1. Co2O(PO4) (space group Pnnm): r²SCAN+U (remark: the magnetic order is undecided) maximum local moment m_max 2.43 μ_B, magnetization 0.60 T, E(lowest non-FM order) − E(FM) 1 meV per magnetic atom
2. CrKSe2 (space group R-3m, no. 166): r²SCAN (remark: the magnetic order is undecided) magnetic moment per atom 0.75 μB per atom; vs measured: saturation moment per atom 0.6825 μB (in a saturating field, 2 K, vibrating-sample magnetometry)
3. Li2MgNi3O6 (space group C2/m): r²SCAN magnetic moment per atom 0.00 μB per atom
4. InKTe2 (space group I4/mcm, no. 140): r²SCAN volumetric mass density 4.07 g/cm^3, signed distance to the hull of all other phases (positive above) 351 meV per atom, cohesive energy 2.49 eV per atom
5. PdCaF4 (space group I4/mcm, no. 140): r²SCAN+rVV10 average volume per atom 13.2 Å^3/atom
6. Pt2RhCr (space group P4/mmm, no. 123): PBE formation energy -0.22 eV per atom
7. Ir3Se5I (space group Cm, no. 8): HSE06 calculated direct band gap 1.15 eV
8. HgAgSI (space group P212121, no. 19): r²SCAN+rVV10 formation energy -0.26 eV per atom
9. ScCaSbTe (space group R3m, no. 160): PBE formation energy -1.21 eV per atom
10. PtOsTi6 (space group Pm-3, no. 200): PBE magnetic moment per atom 0.00 μB per atom
11. LiErMg3O5 (space group Imm2): r²SCAN volumetric mass density 5.29 g/cm^3, signed distance to the hull of all other phases (positive above) 60 meV per atom
12. PuInBa2O6 (space group Fm-3m, no. 225): r²SCAN −ΔE_rxn for CO2 uptake 2.01 eV per molecule, first-step gravimetric CO2 capacity 9.0 %
13. FeMnC (space group P2/m, no. 10): r²SCAN volumetric mass density 6.89 g/cm^3, signed distance to the hull of all other phases (positive above) 83 meV per atom, cohesive energy 5.13 eV per atom, N(EF) 0.43 per eV per atom
14. VNiLa2O6 (space group P21/c, no. 14): r²SCAN formation energy -2.99 eV per atom
15. SrCuFe2O5 (space group Cmcm): r²SCAN+U calculated direct band gap 1.12 eV
16. AlAuHf (space group F-43m, no. 216): r²SCAN formation energy -0.60 eV per atom